Formula & Space group & System & Functional & Remark & Result & measured \\
\hline
rhombohedral BiSbTe₃ & R3m, no. 160 & - & rev-vdW-DF2 & - & crystallographic density Dx 7.01 g/cm3; ΔE vs. competing phases 1 meV per atom & - \\
t-LiMnO₂ & - & - & r2SCAN & - & maximum local magnetic moment 3.20 Bohr magnetons; saturation magnetisation μ_0M_s 0.00 T; E(lowest non-FM order) − E(FM) -84 meV per magnetic atom & LiMnO2 (Pmmn): ordered moment 3.69 μB (for Mn, 11 K, neutron powder diffraction) \\
delafossite CuCrO₂ & - & - & r²SCAN+U+rVV10 & - & E_f -1.76 eV atom⁻¹ & formation enthalpy -1.738 eV/atom (delafossite 3R, powder, 298 K, third-law analysis of literature emf data with measured heat capacity) \\
orthorhombic MgCoZn & Imma, no. 74 & - & r2SCAN & - & shear modulus μ 55 GPa; elastic modulus 139 GPa & - \\
trigonal AgVTeO₆ & P3̄1c, no. 163 & - & r²SCAN+U & - & crystallographic density Dx 5.60 g/cm3; ΔE vs. competing phases 33 meV per atom & - \\
monoclinic Ba₂FeO₄ & P2₁/c, no. 14 & - & r2SCAN & - & crystallographic density Dx 5.54 g/cm3; ΔE vs. competing phases 13 meV per atom; E_coh 5.31 eV atom⁻¹ & - \\
trigonal Ca₆N₃ClF₂ & P3̄m1, no. 164 & - & r2SCAN & - & E_f -2.12 eV atom⁻¹ & - \\
tetragonal W₅Mn₄Ru & P4/mmm, no. 123 & double counting: fixed, bands: r2scan, kelvin: 600 & r²SCAN+DMFT at 600 K with a fixed double counting & - & magnetic-ion contribution to the states at the poorer edge of the DMFT gap (0 if there is no gap or a wide band sets it) 0.00 %; DMFT average long-lived local moment per Mn atom 0.46 Bohr magnetons & - \\
monoclinic InTeS & P2₁/c, no. 14 & - & evGW0 from r²SCAN & - & smallest direct gap from eigenvalue self-consistent GW0 1.30 eV & - \\
Cr2Rh5 & C2/c & (31-2) surface & r2SCAN & - & work function φ 4.75 eV & - \\
monoclinic CaAl₂O₄ & C2, no. 5 & - & r2SCAN & - & mean atomic volume 12.9 Å3/atom & CaAl2O4 (P21/c): volume 12.73 Å³/atom (diffraction) \\
low-temperature monoclinic BaBiO₃ & P2₁/c, no. 14 & - & r2SCAN & - & crystallographic density Dx 7.90 g/cm3; E_coh 4.56 eV atom⁻¹ & BaBiO3 (orthorhombic): density 7.88 g/cm³ \\
monoclinic Fe₅Ni₂ & C2/m, no. 12 & - & PBEsol & the magnetic order is undecided & maximum local magnetic moment 2.09 Bohr magnetons; saturation magnetisation μ_0M_s 0.00 T; absolute DOS spin polarization at EF 0.00 % & - \\
Mo2TeS3 & P3m1 & start: r²SCAN & G0W0 from r²SCAN & - & smallest direct energy gap from single-shot GW with r²SCAN orbitals and eigenvalues 1.09 eV; minimum direct gap minus fundamental gap from G0W0 on top of r2SCAN 0.51 eV & - \\
tetragonal BaNiGe₃ & I4mm, no. 107 & - & r2SCAN & - & magnetization M 0.00 μ_B/atom & - \\
NiCrTiS4 & Cm & double counting: fixed, bands: pbesol, kelvin: 600 & PBEsol+DMFT at 600 K with a fixed double counting & - & magnetic-ion contribution to the states at the poorer edge of the DMFT gap (0 if there is no gap or a wide band sets it) 0.00 % & - \\